Computed values

Zn2TlRbCl6 in C2/c
functional: r²SCAN+rVV10
volume: 26 Å³/atom

Rb6OsP4 in P63mc
functional: r²SCAN+rVV10
volume: 34 Å³/atom

SrScCmO4 in Cmc21
functional: r2SCAN meta-GGA
volume: 14 Å³/atom

VTiNa2O5 in Cmc21
functional: r²SCAN+U
volume: 12 Å³/atom

PtPd4Ta2 in C2/m
functional: r2SCAN meta-GGA
volume: 15 Å³/atom

GaNi3Mn2 in P-3m1
functional: r2SCAN meta-GGA
volume: 12 Å³/atom

Ba2La2MgTi3O12 in P-3
functional: r2SCAN meta-GGA
volume: 12 Å³/atom

MnCu2SbO4 in P-3m1
functional: r²SCAN+U
volume: 14 Å³/atom

C4H12F6N2Si in C2/c
functional: r²SCAN+rVV10
volume: 8 Å³/atom
experimental value: volume 8.86 Å³/atom (293 K, diffraction)

TiNb2Sb in P42/mmc
functional: r2SCAN meta-GGA
volume: 18 Å³/atom

SrBiGaS4 in P21/m
functional: r²SCAN+rVV10
volume: 24 Å³/atom

AuPuSbH in P4/nmm
functional: r2SCAN meta-GGA
volume: 19 Å³/atom